LiFeHf2O6 (Pmm2), at 8 GPa / r2SCAN / a-axis length 3.418 Å / b 8.666 Å / length of lattice vector c 3.935 Å / density 7.349 g cm⁻³ / mean nearest-neighbour (NN) spacing 1.981 Å / average Hf-site bond length (6 nearest neighbors) 2.130 Å
YLuZr2O7 (Imma), on the lattice of LaLuZr2O7 / r2SCAN / calculated minimum direct band gap 3.262 eV
Na2Mg2CO (R3m) / PBEsol / formation enthalpy -0.21 eV per atom
Hf3TiCN3 (P4mm), under biaxial strain of -2% in the (110) plane / MACE-MPA-0 (machine-learned potential) / atomic volume 11.1 Å³ per atom
monoclinic CoGe (C2/m), +0.8% biaxial strain in the (001) plane / LDA / a-axis length 11.53 Å / b 3.701 Å / length of lattice vector c 4.797 Å / density 8.658 g cm⁻³ / mean nearest-neighbour (NN) spacing 2.352 Å / shortest Co–neighbor distance in the first coordination shell 2.335 Å; vs observed: CoGe (C2/m): a = 11.65, b = 3.807, c = 4.945 Å (on the paper's own axes); unstrained CoGe (Ni3Sn4 type, C2/m): density 8.24 g/cm³ (pycnometric)
GeSSe, 2D sheet / LDA / work function Φ 5.84 eV
V3Nb2C5 (I4/mmm) / PBE / atomic volume 10.0 Å³ per atom
Cs3Rb (Fm-3m), under biaxial strain of -2% in the (111) plane / PBEsol / density of states within about 0.2 eV of the Fermi energy 1.064 states/eV per atom / average electron speed at the Fermi level 4.412 10⁵ m/s / ΔE vs. the undeformed cell 1.346 meV per atom / average in-plane stress (σ_xx + σ_yy)/2 (tensile > 0) -0.113 GPa
In2AsN (P-4m2), under biaxial strain of -2% in the (001) plane / r2SCAN+rVV10 (remark: doubtful) / density of states within about 0.2 eV of the Fermi energy 0.137 states/eV per atom
BiNbAs2I2 (Imm2) / PET-OMAD-S (machine-learned potential) / minimum optical phonon frequency ω_min at the Γ point (imaginary modes negative) 32.77 cm^-1
Na2CO3 (C2/m), +1.2% biaxial strain in the (100) plane / revPBE+D3(BJ) / ΔE vs. the undeformed cell 1.091 meV per atom / average in-plane stress (σ_xx + σ_yy)/2 (tensile > 0) 1.250 GPa
Bi2Te3, 2D sheet / PET-OMat-S+D3(BJ) (machine-learned potential) / minimum optical phonon frequency ω_min at the Γ point (imaginary modes negative) 36.28 cm^-1